DFT results

titanium molybdenum nitride (TiMo$_{7}$N$_{8}$) [P$\bar{6}$m2], carbon-on-nitrogen substitution (site 4 of 4), 12.5% C by WC -> density of electronic states g(E) within roughly 0.4 eV on either side of the Fermi level 0.453 states/eV per atom
Ag$_{3}$PTe$_{4}$ [Pmn2$_{1}$], (100)-oriented surface, 8.6 Å film by r²SCAN -> electron affinity χ 3.6 eV
USeTe [Pnma], (110) surface, 7.3 Å film by LDA -> vacuum work function 4.5 eV
Ga$_{4}$AlAsSb$_{4}$ [Imm2], neutral arsenic-on-gallium antisite (site 3 of 4), 50-atom cell by HSE -> mean outward relaxation of the nearest neighbours around the defect 0.114 Å, maximum atomic displacement in the host lattice 0.115 Å
LuFe4Ge2 [P42/mnm] by HSE12 -> density of electronic states g(E) within roughly 0.4 eV on either side of the Fermi level 0.388 states/eV per atom, spin polarisation in the vicinity of the Fermi level -30.10 %, largest local magnetic moment (spin contribution) 2.962 μ_B [measured: ordered moment = 0.44 μB (for Fe, in the low-temperature orthorhombic phase, by neutron diffraction)]
magnesium antimonide (Mg$_{7}$Sb) [P$\bar{6}$m2] by r²SCAN (remark: doubtful) -> density of electronic states g(E) within roughly 0.4 eV on either side of the Fermi level 0.394 states/eV per atom
Cs2Cd2SPo2 [C2/m], (010) surface, 9.4 Å film by r²SCAN -> surface energy γ 0.3 J/m2
strontium lead oxide (Sr$_{3}$PbO$_{4}$) [Pm$\bar{3}$m] by GGA-PBEsol (remark: doubtful: the cell and its end members may not have kept one structure) -> mixing energy relative to SrO and PbO in the Fm$\bar{3}$m structure -36.58 meV per atom